First-principles data

We ran optPBE-vdW on monoclinic Ru$_4$PtNi [Cm, no. 8] (Cm order with 38% unlike pairs) and found that its calculated band gap is 0.00 eV.
We ran PBEsol on Fe5Co2Ni [R3m] (+2.4% biaxial strain in the (0001) plane) and found that its calculated band gap is 0.00 eV.
When monoclinic C$_6$H$_{14}$N$_4$O$_6$ [P2$_1$/c, no. 14] (+4.5% biaxial strain in the (100) plane) is calculated with HSE06+D3, the calculated band gap is 4.68 eV.
We ran HSEsol on cubic CO$_2$ (carbon dioxide) [Pa$\bar{3}$, no. 205] (at 1.5 GPa) and found that its calculated band gap is 8.63 eV.
We ran HSE06 on tetragonal ordered Ba$_2$Ir$_2$GaSi$_{0.5}$Ge$_{0.5}$ [I4mm, no. 107] (on the lattice of Ca4Ir4Ga2SiGe) and found that its calculated band gap is 0.00 eV.
When tetragonal Y$_2$AsBi [P4/mmm, no. 123] is calculated with HSE06, the calculated band gap is 0.00 eV.
When rhombohedral Sn$_7$S$_2$Se$_2$Te$_3$ [R$\bar{3}$m, no. 166] (-2.4% biaxial strain in the (0001) plane) is calculated with PBEsol, the calculated band gap is 0.00 eV.
We ran HSE06+D3(BJ) on trigonal ordered ZrS$_{0.25}$Se$_{1.5}$Te$_{0.25}$ [P3m1, no. 156] and found that its calculated band gap is 0.00 eV.
We ran r²SCAN on rock-salt SnS [Fm-3m] (at 1.5 GPa) and found that its calculated band gap is 0.00 eV. Experiment gives SnS (Pnma) at ambient pressure a band gap of 1.08 eV (300 K, optical absorption).
We ran sX-LDA on tetragonal Be$_8$CoIrAl$_2$ [P$\bar{4}$m2, no. 115] (remark: doubtful: the run may have ended in a false, metastable or unconverged electronic or spin state) and found that its calculated band gap is 0.00 eV.
When hexagonal Nb$_3$Pt$_2$ [P6$_3$/mmc, no. 194] is calculated with HISS, the calculated band gap is 0.00 eV.
We ran PBEsol+DMFT on tetragonal Fe$_8$Ag [I4/mmm, no. 139] and found that its calculated band gap is 0.00 eV.
When tetragonal La$_2$ZrN$_2$Se$_2$ [I4/mmm, no. 139] is calculated with HSE12, the calculated band gap is 1.89 eV.
We ran DD-r2SCANH on orthorhombic CS$_2$ (carbon disulfide) [Pbcn, no. 60] and found that its calculated band gap is 5.63 eV.
We ran GW (G0W0@r2SCAN) on Cd2Zn3Se3Te2 [R3m] and found that its calculated band gap is 1.00 eV.
When monoclinic K$_3$AsP$_2$ [C2/c, no. 15] is calculated with DD-RSH-CAM, the calculated band gap is 1.53 eV.
We ran LDA on Zr2VS4Te2 [Cm] and found that its calculated band gap is 0.00 eV.
We ran GW (G0W0@HSE06) on tetragonal ordered Sc$_{0.5}$Ga$_{0.25}$Al$_{0.25}$N [I$\bar{4}$, no. 82] (+1.5% uniaxial strain along [110]) and found that its calculated band gap is 4.22 eV.
When Sc₂Hf₂CoIrCu₂ [P4̄m2] (+4.5% biaxial strain in (100), no Poisson relaxation) is calculated with PBEsol, the calculated band gap is 0.00 eV.
We ran PBEsol+DMFT on NbO [Pm-3m] (-0.75% uniaxial strain along [111]) and found that its calculated band gap is 0.00 eV. Experiment gives unstrained NbO (Pm-3m) a band gap of 0 eV (a metal, no gap).
We ran r²SCAN on Ga4AlBAs4Sb2 [Cm] and found that its calculated band gap is 0.74 eV.
We ran PBEsol+D3(BJ) on trigonal Au$_5$In$_2$Sn$_2$ [P$\bar{3}$m1, no. 164] and found that its calculated band gap is 0.00 eV.
We ran HSE06 on monoclinic ordered Mg$_{0.5}$Zn$_{0.5}$S$_{0.75}$Se$_{0.25}$ [C2/m, no. 12] and found that its calculated band gap is 1.00 eV.
When triclinic C$_{14}$H$_{20}$MnN$_2$O$_{10}$ [P$\bar{1}$, no. 2] is calculated with DD-RSH-CAM, the calculated band gap is 6.54 eV.
We ran rev-vdW-DF2 on rhombohedral La$_2$Te$_2$S [R$\bar{3}$m, no. 166] (+3% biaxial strain in the (0001) plane) and found that its calculated band gap is 1.04 eV.
When Mg2TiO4 [Imma] (-0.8% biaxial strain in the (010) plane) is calculated with HSE06, the calculated band gap is 5.16 eV.
When Y4PdCu2Zn [R-3m] is calculated with WC, the calculated band gap is 0.00 eV.
When orthorhombic C$_5$H$_3$I$_2$N [Fmm2, no. 42] (+1.5% uniaxial strain along [100], other dimensions held) is calculated with HSE06+D3, the calculated band gap is 4.19 eV.
When inverse perovskite Sr$_3$GeO [Pnma, no. 62] (+2.4% uniaxial strain along [010], other dimensions held) is calculated with HSE06 (remark: doubtful: the k-mesh, or the interpolation on it, may be too coarse), the calculated band gap is 0.78 eV.
When tetragonal V$_5$Cr$_3$ [P4/mmm, no. 123] (+2% uniaxial strain along [110]) is calculated with mBEEF, the calculated band gap is 0.00 eV.
We ran BLYP on Lu3CP [Cmcm] and found that its calculated band gap is 0.00 eV.
We ran HSE06 on Ba6HfSn3O14 [Amm2] and found that its calculated band gap is 4.37 eV.